Simulation summary

DFT-PBEsol gives 3R-calcium disilicide (space group R-3m) (at 4 GPa) a resistivity from phonons at 300 K (in the basal plane) of 36.81 μΩ cm, a resistivity from phonons at 300 K (along c) of 25.13 μΩ cm, an electron-phonon coupling constant λ of 0.166 and an electrons' mean free path at 300 K of 13.63 nm. Experiment gives CaSi2 (3-layer polytype, R-3m) at ambient pressure a resistivity of 33.2 μΩ cm (polycrystal, 273 K).